DFT results

PBEsol gives VMo3C2 (Pc) a cell volume per atom of 11.8 Å3/atom.
In experiments on InP (F-43m), the volume is 25.27 Å³/atom (diffraction). PBE predicts that wurtzite InP (P63mc) has a cell volume per atom of 26.5 Å3/atom.